Simulation summary

We ran DFT (LDA) on Fe2Co3Ni3 in Pmc21 (+5.4% shear strain between [001] and [010]) and found that its net spin moment is 1.42 μB/atom.
When tetragonal Fe5Pt3Ni2 in P4/mmm (uniaxial [100] strain of +1.5%, laterally clamped) is calculated with DFT-PBEsol, the net spin moment is 1.62 μB/atom.
When VPt2Se4Te2 in C2/m is calculated with DFT-PBEsol, the net spin moment is 0.18 μB/atom.
We ran DFT (LDA) on orthorhombic MnFe2Pd4Ni5 in Pmm2 and found that its net spin moment is 1.14 μB/atom.
When CdCl2-type CoCl2 in R-3m (uniaxial [11-20] strain of -1.6%) is calculated with vdW-DF-C09, the net spin moment is 1.00 μB/atom.
When calcite-type VBO3 in R-3c ((0001) in-plane biaxial strain of -0.5%) is calculated with DFT-PBEsol, the net spin moment is 0.40 μB/atom. When unstrained VBO3 (R-3c) is measured, the net moment is 0.362 μB/atom (from static magnetisation).
When Fe in I4/mmm (+2% biaxial strain in the (001) plane, other dimensions held) is calculated with DFT-PBE, the net spin moment is 0.00 μB/atom. Experimentally, Fe (bct, I4/mmm) has a saturation moment per atom of 2.2 μB (40 K, 0.8 nm film on MgO(001), Au capped, polarised neutron reflection).
We ran LAK on tetragonal Sn2FeTaO6 in P4/mmm (remark: not the ground state) and found that its net spin moment is 0.50 μB/atom.
We ran DFT-PBE on orthorhombic RuCo2Cu in Imm2 (uniaxial [010] strain of -4.5%) and found that its net spin moment is 0.68 μB/atom.
When CsCl-type MnHg in Pm-3m is calculated with PBEsol+SOC, the net spin moment is 0.00 μB/atom.
When hexagonal TiTa8AlC6 in P-6m2 (+2.4% equibiaxial strain in (0001), other strain components zero) is calculated with DFT-PBEsol, the net spin moment is 0.02 μB/atom.
We ran DFT-PBE on tetragonal Ta4MoWCo2 in P4/mmm and found that its net spin moment is 0.25 μB/atom.
When FeNi3 in Pmmm is calculated with DFT (LDA), the net spin moment is 1.05 μB/atom. As measured, FeNi3 (Cu3Au type, Pm-3m) has a saturation moment per atom of 1.2 μB (0 K, ordered state).
When cubic MnZnCo4O8 in F-43m is calculated with DFT (r2SCAN), the net spin moment is 0.36 μB/atom.
When FeNi in R-3m is calculated with revTPSS, the net spin moment is 1.63 μB/atom. Experiment gives Fe0.5Ni0.5 (alloy, Fm-3m) a saturation moment per atom of 1.56 μB (single crystal, 300 K, disordered, volume magnetization).
We ran DFT-PBEsol on tetragonal Fe3Co3Ga2C in P4mm and found that its net spin moment is 0.81 μB/atom.
When EuRh2Zn10 in Cmcm is calculated with PBE+U, the net spin moment is 0.56 μB/atom.
We ran DFT (LDA) on orthorhombic MnFe2 in Cmmm ((001) in-plane biaxial strain of +1.5%) and found that its net spin moment is 1.68 μB/atom.
We ran DFT (r2SCAN) on monoclinic Mn5Ga3Al2 in C2/m and found that its net spin moment is 1.37 μB/atom.
We ran DFT-PBEsol on cubic Sr2CdOsO6 in Fm-3m and found that its net spin moment is 0.20 μB/atom.
When rhombohedral Co2Mn3FeO8 in R-3m is calculated with PBE+U, the net spin moment is 0.79 μB/atom.
We ran DFT-PBEsol on tetragonal Cr3PbP in P-42_1m (remark: doubtful) and found that its net spin moment is 0.19 μB/atom.
We ran RPBE on HfVO4 in Pc and found that its net spin moment is 0.17 μB/atom.
We ran rev-vdW-DF2 on monoclinic CrVTe4 in P2/m (+5.4% shear deformation between [010] and [001]) and found that its net spin moment is 0.60 μB/atom.
We ran DFT (r2SCAN) on rhombohedral Li2Cr3BiO8 in R-3m and found that its net spin moment is 0.00 μB/atom.
When monoclinic Na2NiF5 in C2/m is calculated with DFT (r2SCAN), the net spin moment is 0.00 μB/atom.
When tetragonal MnIrGa2 in P4/mmm (uniaxial [100] strain of +1%, laterally clamped) is calculated with DFT-PBEsol, the net spin moment is 0.58 μB/atom.
We ran AM05 on HgV2P4O14 in P-1 and found that its net spin moment is 0.14 μB/atom.
When tetragonal Sr2MnCoO6 in P4/mmm is calculated with LAK, the net spin moment is 0.63 μB/atom.
When orthorhombic CuFePCl in Pmm2 is calculated with DFT-PBE, the net spin moment is 0.00 μB/atom.
We ran RPBE on L12 MnNi3 ((001) in-plane biaxial strain of -2.25%) and found that its net spin moment is 1.17 μB/atom. As measured, unstrained MnNi3 (Cu3Au(L1_2) type, ordered, Pm-3m) has a saturation moment per atom of 1.1 μB (extrapolated to 0 K, highest reported value).
We ran DFT-PBEsol on hexagonal Ba2Mn2Sb2O in P6_3/mmc ((0001) in-plane biaxial strain of -1%) and found that its net spin moment is 1.36 μB/atom.